First-principles data

According to DFT (PBEsol), TiNbO4(1 0 0) (space group Cmmm) (13.2 Å thick film) has a surface energy σ of 0.73 J m-2.
At the DFT (PBEsol) level, NiCu3(0 1 0) (space group C2/m) (5.0 Å thick film) shows a computed VBM–CBM gap of 0.00 eV. Measurements on bulk Cu0.75Ni0.25 (alloy, Fm-3m) find a band gap of 0 eV (metallic, no gap).
According to DFT (PBEsol), a neutral missing Al atom (11-fold site) in Pd2Al3 (space group C2/m) (30-atom simulation cell, -1.5% equibiaxial strain parallel to (11-20)) has a density of states N(E) averaged over approximately E_F ± 0.4 eV of 0.296 states/eV per atom.
At the DFT-LDA level, MnPdGe (space group P-62m) shows a magnetic moment of 1.07 μ_B/atom. In experiments on it, the saturation moment per atom is 1.167 μB (powder, 6 K, saturation magnetization).
According to PET-OMat-S (machine-learned potential), CoIrNi2Si4 (space group P2_1/m) has a formation energy from the elements of -0.54 eV atom⁻¹.
According to vdW-DF-cx, the (11-20) surface of δ′-NbN (space group P63/mmc) (7.5 Å film) has a density of states N(E) averaged over approximately E_F ± 0.2 eV of 0.544 states/eV per atom.
At the MACE-MPA-0 (machine-learned potential) level, CoAgCu2 (space group P-6m2) (remark: without LO-TO splitting) shows a highest-frequency Γ mode without LO–TO splitting of 222 cm-1.
According to SevenNet-0 (machine-learned potential), cubic K2LiAlF6 has a mean atomic volume of 12.7 Å^3/atom. Measurements on it find a volume of 12.06 Å³/atom (diffraction).
According to DFT (PBE), a (010) film of HfZrSi2 (about 11 Å thick (on the ordered crystal's own axes), with Ti for the outermost Zr) has a work function φ of 4.18 eV.
At the HSE06@PBE level, chalcopyrite BeSiAs2(1 1 0) (11.3 Å thick film) shows a VBM depth below vacuum of 5.54 eV.
According to PET-OMAD-S (machine-learned potential), InGa5Al3Sb3As6 (space group P31m) has a formation energy from the elements of -0.24 eV atom⁻¹.
At the PET-OMat-S (machine-learned potential) level, neutral interstitial N in HfWN2 (space group P-6m2) (36-atom host supercell, chemical potentials taken from the elemental phases) shows a formation enthalpy of 3.04 eV.
At the MACE-MPA-0 (machine-learned potential) level, Al4GeO8 (space group C2/m) shows a G_VRH of 95.36 GPa, a polycrystalline Young's modulus (Hill) of 240.9 GPa, a ν_H of 0.263, a polycrystalline longitudinal sound velocity of 8.765 km/s, a S-wave velocity of the polycrystalline material of 4.970 km/s and a Debye temperature from elastic constants of 758.4 K.
At the r²SCAN+SOC level, ScTaRu2 (space group Fm-3m) shows a computed VBM–CBM gap of 0.00 eV.
According to HSE06@PBE, CsBC7 (space group Amm2) has a computed maximum gap around the Fermi energy of 0.649 eV and a computed energy gap between occupied and unoccupied states of 0.649 eV.
According to DFT (PBEsol), GaAlO3(10-11) (space group R-3) (8.1 Å thick film) has a computed E_g^dir of 2.799 eV. In the lab, GaAlO3 (alloy, R-3c) shows a band gap of 6.45 eV (film, XPS energy-loss onset).